PBEsol0 predicts that Ta3VO10 [Pm, #6] has a theoretical largest eigenvalue gap in the neighborhood of the Fermi level of 3.596 eV and a theoretical HOMO-LUMO gap of 3.596 eV. PBE gives a Si_P center (site 1 of 2) in silver manganese phosphate [P-1, #2] (1 out of 4) a theoretical largest eigenvalue gap in the neighborhood of the Fermi level of 0.445 eV and a theoretical HOMO-LUMO gap of 0.000 eV. r2SCAN predicts that a P_C center (site 2 of 2) in 4H-carborundum [P63mc, #186] (1 out of 16) has a theoretical largest eigenvalue gap in the neighborhood of the Fermi level of 1.229 eV and a theoretical HOMO-LUMO gap of 0.000 eV. In the lab, undoped SiC (4H, P63mc) shows a band gap of 3.2 eV (300 K). WC gives a V_As⁰ center in CuAu-ordered Ga2PAs ((001)-oriented, in-plane biaxial strain of +1%, supercell size 32 atoms) a theoretical largest eigenvalue gap in the neighborhood of the Fermi level of 0.242 eV and a theoretical HOMO-LUMO gap of 0.000 eV. When undoped GaP0.5As0.5 (alloy, F-43m) is measured, the band gap is 2.05 eV. PBEsol gives a neutral Ge vacancy in GeSi2N4 [I-42d] (28-atom cell) a theoretical largest eigenvalue gap in the neighborhood of the Fermi level of 2.386 eV and a theoretical HOMO-LUMO gap of 0.000 eV. HSE03 predicts that a S_F center in alpha-potassium acid fluoride [I4/mcm, #140] (1 out of 16) has a theoretical largest eigenvalue gap in the neighborhood of the Fermi level of 3.728 eV, a theoretical HOMO-LUMO gap of 1.907 eV, a cell spin magnetic moment of 1 μ_B and a maximum spin magnetic moment on a single atom of 0.214 μ_B. HSE06@PBE gives CaZn3O4 [Amm2] a theoretical largest eigenvalue gap in the neighborhood of the Fermi level of 2.893 eV and a theoretical HOMO-LUMO gap of 2.893 eV. PBE gives TiSiO4 [Cmmm] a theoretical largest eigenvalue gap in the neighborhood of the Fermi level of 1.127 eV and a theoretical HOMO-LUMO gap of 1.127 eV. PBEsol0 predicts that a V_O⁰ center (site 1 of 4) in ZrHf3O8 [Pmmm, #47] (24-atom host supercell) has a theoretical largest eigenvalue gap in the neighborhood of the Fermi level of 2.976 eV and a theoretical HOMO-LUMO gap of 2.185 eV. B3LYP gives In2GaP3 [P3m1] a theoretical largest eigenvalue gap in the neighborhood of the Fermi level of 1.695 eV and a theoretical HOMO-LUMO gap of 1.695 eV. optB88-vdW predicts that an O_N center (site 2 of 2) in β-trigermanium tetranitride [P63/m, #176] (1 out of 16) has a theoretical largest eigenvalue gap in the neighborhood of the Fermi level of 1.613 eV and a theoretical HOMO-LUMO gap of 0.000 eV. LDA predicts that a V_Sb⁰ center in InAlPSb [Pmm2, #25] (32-atom host supercell) has a theoretical largest eigenvalue gap in the neighborhood of the Fermi level of 0.225 eV and a theoretical HOMO-LUMO gap of 0.000 eV. HSE06 gives a neutral Hf vacancy in HfZrO4 [P-4m2] (24-atom cell) a theoretical largest eigenvalue gap in the neighborhood of the Fermi level of 2.711 eV, a theoretical HOMO-LUMO gap of 2.060 eV, a cell spin magnetic moment of 4 μ_B and a maximum spin magnetic moment on a single atom of 0.689 μ_B. PBE0 gives a Ti_Sc center (site 1 of 2) in ScAlN2 [P-3m1, #164] (1 out of 12) a theoretical largest eigenvalue gap in the neighborhood of the Fermi level of 1.114 eV and a theoretical HOMO-LUMO gap of 0.000 eV. HSE06@PBE predicts that Sn2GeSiO8 [C2, #5] has a theoretical largest eigenvalue gap in the neighborhood of the Fermi level of 4.382 eV and a theoretical HOMO-LUMO gap of 4.382 eV. PBEsol predicts that Y2GaAlN4 [P2/m, #10] has a theoretical largest eigenvalue gap in the neighborhood of the Fermi level of 0.992 eV and a theoretical HOMO-LUMO gap of 0.992 eV. PBEsol gives ZrSn2S6 [P-3m1, #164] a theoretical largest eigenvalue gap in the neighborhood of the Fermi level of 0.808 eV and a theoretical HOMO-LUMO gap of 0.808 eV. LDA predicts that sodium ferrate(VI) [Cmcm, #63] has a theoretical largest eigenvalue gap in the neighborhood of the Fermi level of 0.499 eV and a theoretical HOMO-LUMO gap of 0.499 eV. HSE06 gives a S_Hg⁰ center in HgZnS2 [R3m, #160] (28-atom host supercell) a theoretical largest eigenvalue gap in the neighborhood of the Fermi level of 1.140 eV, a theoretical HOMO-LUMO gap of 1.140 eV, a cell spin magnetic moment of 2 μ_B and a maximum spin magnetic moment on a single atom of 0.544 μ_B. r2SCAN+rVV10 predicts that GeBiSbSe4 [R3m, #160] has a theoretical largest eigenvalue gap in the neighborhood of the Fermi level of 0.469 eV and a theoretical HOMO-LUMO gap of 0.469 eV. PBEsol gives 6H-germanium carbide a theoretical largest eigenvalue gap in the neighborhood of the Fermi level of 2.032 eV and a theoretical HOMO-LUMO gap of 2.032 eV. PBE0@PBE predicts that a sheet of Bi3SbTe6 has a theoretical largest eigenvalue gap in the neighborhood of the Fermi level of 1.889 eV and a theoretical HOMO-LUMO gap of 1.889 eV. HSEsol gives a S_P center in a sheet of Zn2PI (1 out of 9) (remark: doubtful) a theoretical largest eigenvalue gap in the neighborhood of the Fermi level of 1.037 eV. r2SCAN0+D4 predicts that In4NPAs2 [P1, #1] (remark: doubtful: the step to a band edge, which was taken from another method's bands, may not hold here) has a theoretical largest eigenvalue gap in the neighborhood of the Fermi level of 0.589 eV and a theoretical HOMO-LUMO gap of 0.589 eV. HSE06 predicts that SiGe7 [Cmm2] (under -1% of biaxial strain in the (110) plane) has a theoretical largest eigenvalue gap in the neighborhood of the Fermi level of 0.767 eV and a theoretical HOMO-LUMO gap of 0.767 eV. HSE06@PBE gives W3MoS8 [P-6m2, #187] a theoretical largest eigenvalue gap in the neighborhood of the Fermi level of 1.344 eV and a theoretical HOMO-LUMO gap of 1.344 eV. Experiment gives Mo0.25W0.75S2 (alloy, P63/mmc) a band gap of 2.27 eV (1 layer, 300 K, scanning tunnelling spectroscopy). LAK predicts that a N_i⁰ center in GaAlInN3 [P3m1, #156] (24-atom host supercell) has a theoretical largest eigenvalue gap in the neighborhood of the Fermi level of 1.153 eV and a theoretical HOMO-LUMO gap of 0.000 eV. HSE06@PBE predicts that a Hg_Cd center (site 1 of 2) in Cd2ZnS3 [P3m1, #156] (1 out of 8) has a theoretical largest eigenvalue gap in the neighborhood of the Fermi level of 1.928 eV and a theoretical HOMO-LUMO gap of 1.928 eV. vdW-DF-cx predicts that a Sb_Hf center in Mg2HfSiO6 [R3, #146] (1 out of 4) has a theoretical largest eigenvalue gap in the neighborhood of the Fermi level of 2.301 eV and a theoretical HOMO-LUMO gap of 0.166 eV. HSE06 predicts that Y2Sc4In2CN7 [Cm, #8] (two dopants in close proximity) (remark: doubtful: the moment doesn't fit the electron count, so bands are partly filled on this k-mesh) has a theoretical largest eigenvalue gap in the neighborhood of the Fermi level of 0.370 eV, a theoretical HOMO-LUMO gap of 0.000 eV, a cell spin magnetic moment of 1.25 μ_B and a maximum spin magnetic moment on a single atom of 0.538 μ_B. mBJ predicts that InAlAs2 [P1, #1] has a theoretical largest eigenvalue gap in the neighborhood of the Fermi level of 1.442 eV and a theoretical HOMO-LUMO gap of 1.442 eV. r2SCAN predicts that a V_N⁰ center (site 3 of 4) in Ge3Si3N8 [Imm2, #44] (28-atom host supercell) has a theoretical largest eigenvalue gap in the neighborhood of the Fermi level of 0.722 eV and a theoretical HOMO-LUMO gap of 0.000 eV.